| Compound | Symmetry | System | Method | Remark | Result | experiment |
|---|---|---|---|---|---|---|
| ZrSiC2 | P63mc, hexagonal | - | GGA-PBEsol | - | ΔHf 0.00 eV atom⁻¹ | - |
| Cd2SeTe | R3m, rhombohedral | - | PBE+D3(BJ) | - | calculated smallest valence-to-conduction band gap at the same k-point 0.213 eV | - |
| Zr2SiGe | Pmmm, orthorhombic | - | TPSS | - | DOS near EF (about ±0.2 eV) 0.412 states/eV per atom; average Fermi velocity 4.219 10⁵ m/s | - |
| TaSiC2 | P3m1, trigonal | - | SevenNet-0 (machine-learned potential) | - | compression modulus 209 GPa | - |
| rocksalt thallous chloride | - | - | GW (G0W0@PBE) | - | calculated band gap 3.65 eV | TlCl (Pm-3m): band gap = 3.22 eV (indirect) |
| BaNi2P2O8 | R-3 | +1% biaxial strain in the (10-10) plane | GGA-PBEsol | - | volume 11.9 Å^3/atom | unstrained BaNi2P2O8 (R-3): volume = 11.98 Å³/atom (173 K, diffraction) |
| 3R-molybdenum(IV) sulfide | R3m, rhombohedral | (0001)-plane biaxial strain: +0.75% | LDA | without LO-TO splitting | highest phonon wavenumber at q = 0 (without LO–TO splitting) 466 1/cm | unstrained MoS2 (P63/mmc): highest zone-centre phonon = 470 cm⁻¹ (300 K, infrared reflectivity) |
| L12 YPt3 | - | - | r²SCAN | - | volume 17.2 Å^3/atom | volume = 16.84 Å³/atom (diffraction) |
| KI | Pm-3m | +1.6% biaxial strain in the (110) plane | PET-OMAD-S+D3(BJ) (machine-learned potential) | - | strain energy 1.712 meV atom⁻¹; mean biaxial stress (tension positive) 0.470 GPa | - |
| lithium iron arsenide (LiFeAs) | P4/nmm, tetragonal | - | GGA-PBE | - | volume 14.6 Å^3/atom | volume = 14.94 Å³/atom (100 K, diffraction) |
| alpha-germanium | - | - | HSEsol | - | calculated band gap 0.26 eV | - |
| Ti3Mo3C5 | Cm, monoclinic | - | AM05 | - | DOS near EF (about ±0.4 eV) 0.381 states/eV per atom | - |
| LaScCu2O4 | C2/m, monoclinic | cell parameters taken from LaYCu2O4 | GGA-PBE | - | calculated band gap 2.21 eV | - |
| Ba3ZrTi2O9 | P4/mmm, tetragonal | +3% [100]/[001] shear strain | HSE | - | calculated band gap 3.23 eV | - |
| MgAl2HfO6 | R32, rhombohedral | - | LDA | doubtful: it includes the strain energy of another functional's geometry | ΔHf -3.40 eV atom⁻¹ | - |
| silicon dioxide (SiO2) | I4/mmm, tetragonal | (001)-plane biaxial strain: +1.5% | Vashishta (force field) | - | volume 17.8 Å^3/atom | unstrained SiO2 (P3221): volume = 12.54 Å³/atom (diffraction) |